First-principles data

CoPSe (Pca21) by PBEsol => bulk modulus B 159 GPa
tetragonal AgCuIn$_{2}$Se$_{4}$ (I$\bar{4}$2m), (1 0 0) face, 11.8-Å-thick slab by PBEsol => surface energy γ 0.79 J/m²
Co3PtNi2 (P3m1) by HSEsol => DOS near E$_{F}$ (about ±0.2 eV) 0.328 states/eV per atom, spin polarization near E$_{F}$ -32.28 %, maximum site-projected spin moment 2.136 Bohr magnetons
tetragonal ordered Ge$_{0.8}$Si$_{0.2}$ (I4$_{1}$/amd), (1 0 1) face, H-terminated 11.8 Å slab by r2SCAN => ionisation energy 4.49 eV
orthorhombic RuCo$_{2}$Ni (Pmm2), Mn incorporated on the Co sublattice (Mn$_{Co}$) (next to 6 Co, 2 Ni and 4 Ru), site fraction 1/16 by MACE-MPA-0 (machine-learned potential) => substitutional energy -0.19 eV
chalcopyrite CuGaTe$_{2}$, Mo incorporated on the Ga sublattice (Mo$_{Ga}$), site fraction 1/10 by r2SCAN => net spin magnetic moment per cell 1 Bohr magnetons, maximum site-projected spin moment 0.823 Bohr magnetons
tetragonal Zr$_{3}$Fe$_{2}$Rh (P4/mmm), (1 1 0) face, 9.0-Å-thick slab by PBEsol => WF 4.13 eV
trigonal Mn$_{2}$GeI$_{6}$ (P$\bar{3}$1m), neutral Cu interstitial (Cu$_{i}$), calculated in a cell of 27 atoms by mTASK (remark: not the ground state) => net spin magnetic moment per cell 29 Bohr magnetons, maximum site-projected spin moment 4.649 Bohr magnetons
orthorhombic ScCuB (Cmcm), (1 0 0) face, 3.4-Å-thick slab by PBEsol => WF 3.51 eV
cubic ScHfIrCo (F$\bar{4}$3m), (1 1 0) face, 4.5-Å-thick slab by r2SCAN => WF 3.89 eV
post-perovskite MgGeO$_{3}$, Co incorporated on the Ge sublattice (Co$_{Ge}$), site fraction 1/6 by PBEsol => net spin magnetic moment per cell 1 Bohr magnetons, maximum site-projected spin moment 0.671 Bohr magnetons
monoclinic Ir$_{4}$Co (C2/m) by r2SCAN => DOS near E$_{F}$ (about ±0.4 eV) 0.904 states/eV per atom, spin polarization near E$_{F}$ -11.95 %, maximum site-projected spin moment 1.985 Bohr magnetons
tetragonal ZrNi$_{2}$Ge$_{3}$ (I4/mmm), Bi incorporated on the Ge sublattice (Bi$_{Ge}$) (5-fold site), site fraction 1/12 by rVV10 => DOS near E$_{F}$ (about ±0.4 eV) 0.441 states/eV per atom
cubic ordered FeGa$_{0.5}$Al$_{0.5}$ (Fm$\bar{3}$m), neutral antisite Fe on the Al sublattice (Fe$_{Al}$), calculated in a cell of 32 atoms by r2SCAN => DOS near E$_{F}$ (about ±0.4 eV) 0.949 states/eV per atom, spin polarization near E$_{F}$ -64.56 %, net spin magnetic moment per cell 37.3 Bohr magnetons, maximum site-projected spin moment 2.836 Bohr magnetons
Ga2Al2PAs3 (Pmm2) by r2SCAN => lattice parameter a 3.978 Å, unit cell dimension b 7.956 Å, unit cell dimension c 5.611 Å
orthorhombic Mg$_{2}$CdY$_{3}$PtCu$_{2}$ (Amm2) by PBEsol => DOS near E$_{F}$ (about ±0.4 eV) 0.849 states/eV per atom, enthalpy of mixing ΔH$_{mix}$ from the P$\bar{6}$2m end members Mg$_{3}$Y$_{3}$PtCu$_{2}$ and Cd$_{3}$Y$_{3}$PtCu$_{2}$ -7.562 meV atom⁻¹
hexagonal La$_{3}$MnGaS$_{7}$ (P6$_{3}$), P incorporated on the S sublattice (P$_{S}$) (site 1 of 3), site fraction 1/14 by r2SCAN (remark: not the ground state) => substitutional energy 2.86 eV
Sc2IrPtIn4 (Amm2), neutral In vacancy (12-fold site), 24-atom cell by LDA => DOS near E$_{F}$ (about ±0.4 eV) 0.544 states/eV per atom
mullite-type Bi$_{2}$Al$_{4}$O$_{9}$ by r2SCAN+D3(BJ) => calculated largest eigenvalue gap in the neighborhood of the Fermi level 3.273 eV, calculated gap between the highest occupied and lowest unoccupied levels 3.273 eV
TiCu2Al (P2/m) by SOGGA => DOS near E$_{F}$ (about ±0.4 eV) 0.848 states/eV per atom
rhombohedral Mg$_{2}$ScTaO$_{6}$ (R3) by DD-r2SCANH => calculated largest eigenvalue gap in the neighborhood of the Fermi level 7.266 eV, calculated gap between the highest occupied and lowest unoccupied levels 7.266 eV
tetragonal BaRuRhP$_{2}$ (I$\bar{4}$m2), (1 0 0) face, 7.9-Å-thick slab by r2SCAN => WF 4.06 eV
hexagonal MgCo$_{6}$P$_{4}$ (P$\bar{6}$m2), C incorporated on the P sublattice (C$_{P}$) (9-fold site), site fraction 1/12 by r2SCAN+rVV10 => DOS near E$_{F}$ (about ±0.4 eV) 0.531 states/eV per atom
ScZr4Se8 (R-3m) by GFN1-xTB (tight binding) (remark: doubtful: it relaxed to a cell whose proportions differ from the given one's by over 8%) => DOS near E$_{F}$ (about ±0.4 eV) 2.990 states/eV per atom
orthorhombic DySBr (Pmmn), free-standing 2D crystal, 2-layer-thick film by rVV10 (remark: doubtful: the run may have ended in a false, metastable or unconverged electronic or spin state) => energy of cleavage 0.43 J/m²
rhombohedral Ti$_{2}$Ta$_{2}$Ru$_{3}$Cu (R3m), Ag incorporated on the Cu sublattice (Ag$_{Cu}$), site fraction 1/4 by r2SCAN => DOS near E$_{F}$ (about ±0.4 eV) 0.657 states/eV per atom
cubic AgBC$_{4}$N$_{4}$ (P$\bar{4}$3m), Ti incorporated on the Ag sublattice (Ti$_{Ag}$), site fraction 1/4 by PBEsol+SOC => net spin magnetic moment per cell 1 Bohr magnetons, maximum site-projected spin moment 0.647 Bohr magnetons, magnitude of the largest atomic orbital magnetic moment 0.011 Bohr magnetons
monoclinic LaY$_{2}$Ni$_{4}$Zn$_{2}$ (C2/m), Gd incorporated on the La sublattice (Gd$_{La}$), site fraction 1/4 by PBEsol => lattice parameter a 9.602 Å, unit cell dimension b 4.102 Å, unit cell dimension c 8.067 Å, mean distance between the dopant and its 2 nearest neighbours 2.689 Å, atomic volume change ΔΩ/Ω$_{0}$ -0.674 %
monoclinic In$_{2}$GaAl$_{3}$P$_{6}$ (Pm), Si incorporated on the In sublattice (Si$_{In}$) (site 2 of 2), site fraction 1/4 by PBEsol => substitutional energy 0.81 eV
cubic YbNi$_{2}$Sn (Pm$\bar{3}$m) by PET-OMat-S (machine-learned potential) => mean atomic volume 16.8 Å³/atom; vs experiment: YbNi2Sn (Fm-3m): volume 16.04 Å³/atom (diffraction)
hexagonal Co$_{3}$PtNi$_{3}$ (P6$_{3}$/m), (0001) face, 8.2-Å-thick slab by r2SCAN => magnetic moment 1.23 μ_B/atom
Mg$_{2}$Pt$_{4}$Pd$_{2}$B, film with its surfaces parallel to the (101) planes, thickness ≈ 9 Å, indexed as {111} in the underlying cubic cell, Hg substituted for the outermost Mg by LDA => calculated bandgap 0.00 eV